Within GGA-PBEsol, Hf2CuAl3 (space group Cm) (-3% biaxial strain in the (001) plane) is found to have a lattice constant a of 9.416 Å, a lattice constant b of 4.161 Å, a lattice constant c of 6.270 Å, a density of 8.660 g/cm³, a mean distance to the nearest neighbour of 2.542 Å and a shortest distance from Al to its first shell of neighbours of 2.376 Å.
Within GGA-PBEsol, Yb3YNi4Sb4 (space group P-43m) (at 12 GPa) is found to have a lattice constant a of 6.053 Å, a density of 9.957 g/cm³, a mean distance to the nearest neighbour of 2.619 Å and a mean distance from the Yb site to its 4 nearest neighbours of 2.623 Å.
Ta4Ni4Ge7 (space group I4/mmm, no. 139) was studied in GGA-PBE, where its lattice constant a equals 13.04 Å and its lattice constant c equals 5.127 Å.
ZnCoSiO4 (space group Imma, no. 74) ((100)-plane biaxial strain: +1%) was studied in GGA-PBEsol, where its lattice constant a equals 5.576 Å, its lattice constant b equals 5.817 Å, its lattice constant c equals 8.499 Å, its density equals 5.214 g/cm³, its mean distance to the nearest neighbour equals 1.857 Å and its shortest distance from Co to its first shell of neighbours equals 1.938 Å.
Within GGA-PBE, ZrPbO3 (space group Amm2, no. 38) ((001)-plane biaxial strain: -2.4%) is found to have a lattice constant a of 4.063 Å, a lattice constant b of 5.782 Å, a lattice constant c of 6.223 Å, a density of 7.869 g/cm³, a mean distance to the nearest neighbour of 2.096 Å and a shortest distance from Zr to its first shell of neighbours of 2.011 Å. Experimentally, ZrPbO3 (Amm2) has a = 4.134, b = 5.89, c = 5.897 Å (diffraction, on the paper's own axes). Experimentally, unstrained ZrPbO3 (Pbam) has a density of 8.3 g/cm³.
Within GGA-PBEsol, TiO2-II (space group Pbcn, no. 60) is found to have a lattice constant a of 4.541 Å, a lattice constant b of 5.498 Å, a lattice constant c of 4.886 Å, a density of 4.349 g/cm³, a mean distance to the nearest neighbour of 1.871 Å and a shortest distance from Ti to another atom of 1.871 Å. Measurements on it find a = 4.531, b = 5.501, c = 4.906 Å (powder, on the paper's own axes) and a density of 4350 kg/m³ (α-PbO2 type, orthorhombic, theoretical (X-ray) density).
Within PBE+D3(BJ), ReMoS3Te (space group P3m1, no. 156) is found to have a lattice constant a of 3.286 Å, a lattice constant c of 12.21 Å, a density of 7.355 g/cm³ and a mean distance to the nearest neighbour of 2.451 Å.
Within GGA-PBEsol, MoZrN2 (space group P-3m1, no. 164) (under 7.5 GPa) is found to have a lattice constant a of 2.907 Å, a lattice constant c of 5.777 Å, a density of 8.452 g/cm³, a mean distance to the nearest neighbour of 2.188 Å, a shortest distance from N to its first shell of neighbours of 2.162 Å and a longest distance from N to its first shell of neighbours of 2.268 Å.
Within GGA-PBEsol, GeSi13 (space group R3m, no. 160) ((0001)-plane biaxial strain: +3.6%) is found to have a lattice constant a of 3.991 Å, a lattice constant c of 65.04 Å, a density of 2.431 g/cm³, a mean distance to the nearest neighbour of 2.363 Å, a shortest distance from Ge to its first shell of neighbours of 2.407 Å and a longest distance from Ge to its first shell of neighbours of 2.431 Å.
Within GGA-PBEsol, Ni7CoSiGe7 (space group Cm, no. 8) ((100)-plane biaxial strain: +0.75%) is found to have a lattice constant a of 10.50 Å, a lattice constant b of 6.819 Å, a lattice constant c of 5.800 Å, a density of 8.046 g/cm³, a mean distance to the nearest neighbour of 2.315 Å and a shortest distance from Ni to its first shell of neighbours of 2.262 Å.
Within GGA-PBEsol, Hg3SeTe2 (space group P3m1, no. 156) is found to have a lattice constant a of 4.518 Å, a lattice constant c of 22.11 Å, a density of 7.952 g/cm³ and a mean distance to the nearest neighbour of 2.735 Å.
Within PBE+U, NiRb3O3 (space group P21/c, no. 14) is found to have a lattice constant a of 6.826 Å, a lattice constant b of 11.53 Å, a lattice constant c of 7.501 Å and a β of the conventional cell of 103.1 °.
Within GGA-PBE, Sr3Fe4Ni2Ge6 (space group Immm) is found to have a lattice constant a of 4.097 Å, a lattice constant b of 10.80 Å and a lattice constant c of 12.25 Å.
Within r²SCAN, K2CuSb (space group Cmcm) (-2% biaxial strain in the (001) plane) is found to have a lattice constant a of 10.34 Å, a lattice constant b of 7.738 Å, a lattice constant c of 6.364 Å, a density of 3.438 g/cm³, a mean distance to the nearest neighbour of 2.973 Å and a shortest distance from Sb to its first shell of neighbours of 2.493 Å.
Within GGA-PBE, PdPtNb6 (space group P4/mmm, no. 123) ((110)-plane biaxial strain: +0.5%) is found to have a lattice constant a of 4.493 Å, a lattice constant c of 6.887 Å, a density of 10.26 g/cm³, a mean distance to the nearest neighbour of 2.830 Å, a shortest distance from Nb to its first shell of neighbours of 2.830 Å and a longest distance from Nb to its first shell of neighbours of 3.446 Å.
CdGeSb2Te5 (space group P3m1, no. 156) ((0001)-plane biaxial strain: -2%) was studied in rev-vdW-DF2, where its lattice constant a equals 4.234 Å, its lattice constant c equals 17.26 Å, its density equals 6.610 g/cm³, its mean distance to the nearest neighbour equals 2.996 Å, its shortest distance from Cd to its first shell of neighbours equals 3.004 Å and its longest distance from Cd to its first shell of neighbours equals 3.020 Å.
Ni2FeCr (space group Pmmm, no. 47) was studied in GGA-PBE, where its lattice constant a equals 2.514 Å, its lattice constant b equals 3.636 Å, its lattice constant c equals 4.966 Å, its density equals 8.241 g/cm³, its mean distance to the nearest neighbour equals 2.479 Å and its shortest distance from Ni to its first shell of neighbours equals 2.476 Å.
W3MoSe3Te5 (space group Pm) was studied in r2SCAN+D3(BJ), where its lattice constant a equals 6.178 Å, its lattice constant b equals 3.403 Å, its lattice constant c equals 13.84 Å, its density equals 8.708 g/cm³, its mean distance to the nearest neighbour equals 2.629 Å and its β of the conventional cell equals 93.83 °.
Cd2Cs2Br3Cl3 (space group R-3m, no. 166) was studied in GGA-PBEsol, where its lattice constant a equals 7.570 Å, its lattice constant c equals 18.53 Å, its density equals 4.532 g/cm³ and its mean distance to the nearest neighbour equals 2.886 Å.
Within PBE+U, TlCo2F6 (space group P1, no. 1) is found to have a lattice constant a of 5.042 Å, a lattice constant b of 5.140 Å and a lattice constant c of 10.07 Å.
Within GGA-PBE, Al2Sc3N5 (space group C2/m, no. 12) is found to have a lattice constant a of 10.24 Å, a lattice constant b of 3.093 Å, a lattice constant c of 7.555 Å, a density of 4.136 g/cm³, a mean distance to the nearest neighbour of 2.113 Å and a β of the conventional cell of 119.6 °.
MoWS4 (space group P-6m2, no. 187) ((0001)-plane biaxial strain: +0.75%) was studied in PBE+D3(BJ), where its lattice constant a equals 3.175 Å, its lattice constant c equals 12.09 Å, its density equals 6.420 g/cm³, its mean distance to the nearest neighbour equals 2.409 Å, its shortest distance from W to its first shell of neighbours equals 2.412 Å and its longest distance from W to its first shell of neighbours equals 2.412 Å.
Within GGA-PBE, VMgPBr (space group P4/mmm, no. 123) is found to have a lattice constant a of 3.817 Å, a lattice constant c of 5.259 Å, a density of 4.034 g/cm³ and a mean distance to the nearest neighbour of 2.630 Å.
PbCrO4 (space group Cmmm, no. 65) ((001)-plane biaxial strain: +0.5%) was studied in GGA-PBEsol, where its lattice constant a equals 6.709 Å, its lattice constant b equals 6.755 Å, its lattice constant c equals 3.123 Å, its density equals 7.585 g/cm³, its mean distance to the nearest neighbour equals 1.951 Å and its shortest distance from Pb to its first shell of neighbours equals 2.137 Å. In experiments on unstrained PbCrO4 (crocoite, P21/c), the density is 6 g/cm³ (specific gravity).